Simulation summary

HSE12 predicts that HfTaCu [P4/nmm] has a calculated bandgap energy of 0.00 eV.
r²SCAN+D3(BJ) gives Sn₂PtS₄Se₂ [C2/m] a hole conductivity effective mass (directional harmonic mean) of 0.490 m_0.
SG4 gives Rb2LaBiS4 [P2/m] an average high-frequency dielectric constant of 5.901 and a static refractive index n(0) averaged over directions of 2.429.
DFT-HSE06 gives InGaBAs₃ [Cm] an electron effective mass of 0.27 m_0.
DFT-r2SCAN predicts that Nb₄Mn [I4/m] (ε_biax = +1% in the (001) plane) (remark: without LO-TO splitting) has a top zone-centre optical mode of 248 cm^-1.
r²SCAN+rVV10+SOC predicts that In₂Al₂N₃As [Pmm2] has a formation energy from the elements of -0.55 eV atom⁻¹.
DFT-PBEsol predicts that SrAg2Te2 [P-3m1] has a mean atomic volume of 28.0 Å^3/atom.
HSE06+BSE predicts that MgCdS₂ [R3m] (ε_biax = +0.75% in the (0001) plane) has a n(589 nm) with excitonic effects of 2.487.
DFT (LDA) gives Pt2Cu2InSn [I4mm] (remark: doubtful: it includes the strain energy of another functional's geometry) a formation energy from the elements of -0.31 eV atom⁻¹.
DFT-PBEsol gives CrB-type calcium monosilicide [Cmcm] (-1% uniaxial deformation along [100]) (remark: without LO-TO splitting) a top zone-centre optical mode of 382 cm^-1. In the lab, CaSi (Cmcm) shows a highest zone-centre phonon of 355.9 cm⁻¹ (film, micro-Raman at room temperature).
DFT-PBEsol predicts that Ag₂ZnCl₄ [I-42m] has an elastic-constant Debye temperature T_D of 104.5 K.
DFT-r2SCAN gives Ga₂Al₃N₅ [I4/mmm] a mean atomic volume of 8.7 Å^3/atom.
optB88-vdW predicts that CsVN₂ [Fd-3m] has a calculated smallest direct gap of 0.562 eV.
MACE-MPA-0 (machine-learned potential) predicts that RbGaO₂ [I-42d] has a bulk modulus B_0 of 61 GPa.
DFT-r2SCAN gives BaVAsO₆ [P312] an electron effective mass of 1.11 m_0.
optB88-vdW predicts that YAgS₂ [Pmm2] (constrained to the YAgSe₂ lattice) has a calculated bandgap energy of 0.24 eV.